DFT results

Formula; Symmetry; System; experimental value; Functional; Remark; Result
2H-SiC; P63mc; +1% biaxial strain in the (0001) plane; -; PET-OMat-S+D3(BJ) (machine-learned potential); -; "strain energy per atom 3.843 meV/atom; mean biaxial stress (tension positive) 5.832 GPa"
InGaO3; Cm; +1% uniaxial strain along [010]; -; DFT (PBE); -; CBM effective mass 0.18 m_0
Ti₃BC₂; I4/mmm, tetragonal; under 16 GPa pressure; -; DFT (PBE); -; "a-axis lattice constant 3.047 Å; lattice constant c 12.88 Å; density ρ 4.957 g/cm3; mean NN distance 2.114 Å; ⟨d_NN⟩ (Ti site, 6-fold coordination) 2.152 Å"
CdSnO₃; R32, rhombohedral; ε_biax = -3% in the (0001) plane; -; r2SCAN meta-GGA; -; V/N 12.5 Å³ per atom
ScGaAl2N4; Pm; +0.75% uniaxial strain along [010]; -; DFT (PBEsol); -; static dielectric constant 10.7
La₂CdSnO₆; P2₁/c, monoclinic; -; -; PET-MAD-S 1.6 (machine-learned potential); -; V/N 14.2 Å³ per atom
Li2TaNbO6; R-3; -; -; DFT (PBEsol); without LO-TO splitting; highest-frequency Γ mode without LO–TO splitting 890 1/cm
ordered Zr₀.₂Ti₀.₈N; Immm, orthorhombic; -; -; LAK; -; density of states N(E) averaged over approximately E_F ± 0.2 eV 0.414 states/eV per atom
ordered Zr₀.₂₅Hf₀.₂₅Ti₀.₅O₂; P1̄, triclinic; -; -; r2SCAN+rVV10; doubtful: it includes the strain energy of another functional's geometry; formation energy per atom -3.61 eV atom⁻¹
ordered Hf₀.₇₅Zr₀.₂₅C; Cmmm, orthorhombic; +3% uniaxial strain parallel to [100]; -; DFT (PBEsol); -; "a-axis lattice constant 6.733 Å; length of lattice vector b 9.200 Å; lattice constant c 3.244 Å; density ρ 11.15 g/cm3; mean NN distance 2.297 Å; minimum distance from Hf to its nearest neighbors 2.289 Å"
RuNiCu; Fmm2, orthorhombic; under 5 GPa pressure; -; DFT (PBE); -; "density of states N(E) averaged over approximately E_F ± 0.2 eV 1.395 states/eV per atom; average Fermi velocity 2.660 10⁵ m/s"
rutile MgF₂; P4₂/mnm, tetragonal; constrained to the CoF₂ lattice; unstrained MgF2 (P42/mnm): band gap = 12.2 eV; PBE+U; -; calculated lowest direct band-gap energy E_dir 6.389 eV
SrPbTi2O6; Pmm2; -; -; MACE-MPA-0 (machine-learned potential); -; K_0 80 GPa
ordered WTe₁.₅S₀.₅; -; 2D sheet; -; r2SCAN meta-GGA; doubtful; VBM depth below vacuum 5.20 eV
SnF2; P41212; started as P212121; SnF2 (P212121): volume = 18.11 Å³/atom (diffraction); DFT (PBE); -; V/N 19.4 Å³ per atom
Pb; Im3̄m, cubic; -; Pb (Fm-3m): volume = 30.33 Å³/atom (diffraction); DFT (PBE); -; V/N 32.9 Å³ per atom